First-principles data

When B2 O6 Sr1 Ti1 (R3̄, no. 148) is calculated with DFT-HSE06, the electronic contribution to the dielectric constant is 3.45, the minimum optical phonon frequency at q = 0 is 124 cm^-1 and the highest Γ-point phonon frequency including LO–TO splitting is 1425 cm^-1.
We ran rev-vdW-DF2 on mercury(I) oxide (Hg₂O) (C2/c, no. 15) and found that its ΔH_f is -0.23 eV atom⁻¹.
In the lab, CdTe (F-43m) shows an electronic permittivity of 7.21. We ran DFT-r2SCAN on zincblende cadmium telluride and found that its electronic contribution to the dielectric constant is 7.52, its minimum optical phonon frequency at q = 0 is 137 cm^-1 and its highest Γ-point phonon frequency including LO–TO splitting is 163 cm^-1.
As measured, Pb3MgNb2O9 (perovskite, Pm-3m) has a refractive index of 2.56 (single crystal). When lead magnesium niobate (Pb₃MgNb₂O₉) (Cmmm, no. 65) is calculated with r2SCAN, of the electrons alone, at long wavelengths, the refractive index n is 2.550 and the birefringence magnitude is 0.053.
When the V-Pt compound V₇Pt (Pm3̄, no. 200) is calculated with phonons alone in PBEsol, at 300 K, the electron mean free path at 300 K is 2.0 nm.
We ran DFT-r2SCAN on TlBa₂NbO₆ (thallium barium niobium oxide) (Fm3̄m, no. 225) and found that its m*_DOS,e is 0.70 m_e, its m*_e along the lightest axis is 0.34 m_e, its effective electron mass m_n* in the direction of largest mass is 0.34 m_e, its CB to CB+1 separation ΔE at the CBM k-point is 1.32 eV, its hole density-of-states effective mass is 8.76 m_e and its m_h* along the lightest direction is 0.77 m_e.
When SrPd2Si2 (P4/nmm) is calculated with DFT-r2SCAN, the crystallographic density D_x is 6.39 g/cm³, the energy above the convex hull of competing phases is 30 meV atom⁻¹, the E_coh is 4.60 eV atom⁻¹ and the total DOS at the Fermi energy is 0.44 per eV per atom.
We ran DFT-r2SCAN on Zr₂TiTaP₂ (zirconium titanium tantalum phosphide) (Immm, no. 71) and found that its V/N is 16.8 Å³/atom.
We ran DFT-HSE06 on BaSrS2 (R-3m) and found that its calculated min. direct gap is 3.54 eV.
When matlockite-type barium hydride chloride is calculated with the Bethe-Salpeter equation (on r2SCAN's bands), the lowest singlet exciton binding energy from the Bethe–Salpeter equation is 0.510 eV, the energy offset ΔE of the lowest optically bright exciton from the lowest singlet state is 444 meV and the exciton singlet–triplet splitting is 121.0 meV.
We ran r2SCAN+rVV10 on TlPo2 (I4/mmm) and found that its magnetic moment is 0.00 μB per atom.
We ran a learned potential, at 300 K with vibrations, on a structure that the potential relaxed and DFT didn't on D022 titanium trialuminide and found that its vibrationally corrected equilibrium volume at 300 K (machine learning interatomic potential) is 15.92 Å³/atom.
We ran DFT-r2SCAN on the Hf-Au-Be compound Hf₂AuBe₂ (P4/mbm, no. 127) and found that its magnetic moment is 0.00 μB per atom.
When BaSrTiO₄ (barium strontium titanium oxide) (I4mm, no. 107) is calculated with DFT-r2SCAN, the r2SCAN high-frequency relative permittivity is 4.67.
When the Mg-Rh compound Mg₂Rh (I4/mmm, no. 139) is calculated with PBEsol, quasi-harmonic to first order, the α_L (directional mean, 300 K, PBEsol) is 11.8 ×10⁻⁶ K⁻¹, the average α_L (PBEsol, 300–1000 K) is 12.9 ×10⁻⁶ K⁻¹, the mode-averaged Grüneisen parameter at 300 K calculated with the PBEsol functional is 0.89 and the (∂P/∂T)_V at 300 K from PBEsol is 2.00 MPa/K.
When K₂ThP₂ (potassium thorium phosphide) (P3̄m1, no. 164) (temperature: 300) is calculated with Boltzmann equation in PET-MAD, on a structure that the potential relaxed and DFT didn't, the off-diagonal fraction κ_OD/κ_L at 300 K (phonon Boltzmann transport, MLFF) is 2 %, the τ_4ph⁻¹/τ_tot⁻¹ for heat-carrying phonons at T = 300 K (machine-learned potential, Boltzmann equation) is 18 % and the phonon mean-free-path at a normalised accumulated thermal conductivity of 0.5 at 300 K (Peierls–Boltzmann equation, ML interatomic potential) is 40.6 nm.